Calculated properties

- lithium thiogallate, (11-20)-oriented film, about 8 Å thick, orientation given in the ordered crystal's axes, with selenium in place of the outermost sulfur: r2SCAN+rVV10 VBM depth below vacuum 6.29 eV
- (010)-oriented Pb3Se2Te surface (C2/m, monoclinic), 20.2 Å thick: DFT-PBE electron affinity χ 4.24 eV
- (11-20)-oriented alpha-sodium aluminate surface (R-3m, rhombohedral), 4.3 Å thick: PBEsol+D3(BJ) VBM depth below vacuum 4.65 eV
- Sr2HfTiO6 (I4/m): SevenNet-0 (machine-learned potential) ΔHf -3.30 eV per atom
- Hg2AsI (R3m, rhombohedral), free-standing 2D crystal, N = 3 layers: WC (remark: doubtful) VBM depth below vacuum 3.85 eV
- (10-10)-oriented CrMn3Te4 surface (P-3m1, trigonal), 3.6 Å thick: DFT-PBEsol (remark: not the ground state; doubtful) density of states within about 0.2 eV of the Fermi energy 0.766 states/eV per atom, spin polarization P close to the Fermi level -4.74 %
- TaMnSi4 (C2/m), (100) surface, 3.9 Å film: PET-OMat-S (machine-learned potential) surface energy 1.72 J/m²
- tetragonal FeTe (P4/nmm): DFT-PBEsol calculated band-gap energy 0.00 eV
- Al4PAs3 (Cm), neutral Al-on-P antisite (site 2 of 2), 32-atom cell, from the pure elements: DFT-PBE formation enthalpy 3.88 eV
- (101)-oriented bismuth oxyselenide surface (I4/mmm, tetragonal), 11.1 Å thick: WC (remark: doubtful: it includes the strain energy of another functional's geometry) surface energy 0.51 J/m²
- Cu2InGaO4 (P-3m1, trigonal), neutral V_O defect (next to 1 Cu and 3 Ga), 32-site supercell: DFT-PBEsol average outward breathing displacement of the defect's nearest neighbours -0.085 Å, largest displacement magnitude among host-lattice atoms 0.495 Å
- TiAl (P4/nmm), (100) surface, 7.0 Å film: DFT (r2SCAN) work function φ 3.48 eV
- ZrGeO4 (Cmmm), (010) surface, 6.8 Å film: DFT-PBE electron affinity χ 5.61 eV
- titanium monosilicide, (001)-oriented film, ~10 Å thick, outermost Si replaced by C: DFT-PBEsol mean nearest-neighbour distance 2.310 Å, vertical height h between the lowest and highest atoms 8.401 Å, substituent–host NN distance in the slab 2.109 Å
- Ti2IrPdSi4 (Pm, monoclinic), neutral V_Ir defect, 32-site supercell: DFT-PBEsol average outward breathing displacement of the defect's nearest neighbours -0.166 Å, largest displacement magnitude among host-lattice atoms 0.913 Å
- yttrium orthoaluminate (R-3c, rhombohedral): hybrid DFT (HSE06) calculated band-gap energy 6.77 eV
- B1 zirconium nitride: DFT (r2SCAN) density of states within about 0.4 eV of the Fermi energy 0.322 states/eV per atom, G_VRH 159.2 GPa, modulus of elasticity (Hill average) 397.8 GPa, elastic stiffness c11 566.7 GPa, elastic stiffness c12 112.9 GPa, elastic stiffness c44 125.2 GPa [measured: shear modulus = 159 GPa (NaCl type), Young's modulus = 510 GPa (fcc), C11 = 471 GPa (295 K, neutron scattering), C12 = 88 GPa (295 K, neutron scattering), C44 = 138 GPa (295 K, neutron scattering)]
- WMoTeSe3 (P1, triclinic), Sb_Se defect (site 3 of 6), 1 of 12 replaced: SCAN (remark: doubtful: it includes the strain energy of another functional's geometry) substitutional energy 2.00 eV
- LiAgSnAs2 (P-4m2, tetragonal): PET-OMat-S (machine-learned potential) cell volume per atom 23.8 Å3/atom
- (100)-oriented hafnium oxide surface (P4_2/nmc, tetragonal), 5.4 Å thick: DFT (r2SCAN) (remark: doubtful: it includes the strain energy of another functional's geometry) surface energy 2.09 J/m²
- (110)-oriented fcc calcium surface (Fm-3m, cubic), 17.4 Å thick: SCAN density of states within about 0.2 eV of the Fermi energy 1.201 states/eV per atom
- (11-20)-oriented AuCuI2 surface (P3m1, trigonal), 8.9 Å thick: DFT-PBE mean nearest-neighbour distance 2.551 Å, slab thickness between the outermost nuclei 8.251 Å, minimum distance between any two atoms 2.501 Å
- NbW2S6, Cl_S defect (next to 1 Nb and 2 W) in a sheet, 1 of 30 replaced: optB88-vdW (remark: doubtful) work function φ 5.85 eV
- (110)-oriented rock-salt lanthanum monotelluride surface, 13.6 Å thick: rVV10 calculated band-gap energy 0.00 eV [measured: bulk LaTe (NaCl type, Fm-3m): band gap = 0 eV (a metal, no gap)]
- GeHfSiO6 (P2, monoclinic): rSCAN calculated band-gap energy 4.87 eV
- (100)-oriented orthorhombic cobalt monophosphide surface, 12.5 Å thick: vdW-DF2 surface energy 1.52 J/m²
- (010)-oriented TiGeO4 surface (Cmmm, orthorhombic), 9.6 Å thick: DFT-PBEsol mean nearest-neighbour distance 1.881 Å, slab thickness between the outermost nuclei 8.925 Å, minimum distance between any two atoms 1.812 Å
- (100)-oriented Hf2PbSi surface (Pmn2_1, orthorhombic), 7.9 Å thick: DFT-PBEsol work function φ 3.92 eV
- Hf2ZrCN2 (P3m1, trigonal), Mo_Hf defect (next to 3 C and 3 N), 1 of 8 replaced: DFT (r2SCAN) a-axis lattice constant 3.238 Å, c-axis lattice parameter 7.905 Å, mean dopant-site bond length (CN = 6) 2.315 Å, per-atom volume change ΔV/V0 -1.133 %
- (100)-oriented TiMoSi2 surface (Pmn2_1, orthorhombic), 4.0 Å thick: DFT-PBE calculated band-gap energy 0.00 eV
- (110)-oriented chromium tetraboride surface (Immm, orthorhombic), 9.6 Å thick: DFT (LDA) (remark: doubtful) density of states within about 0.2 eV of the Fermi energy 0.318 states/eV per atom
- (11-20)-oriented NaAlSSe surface (R3m, rhombohedral), 5.4 Å thick: DFT-PBE calculated band-gap energy 1.73 eV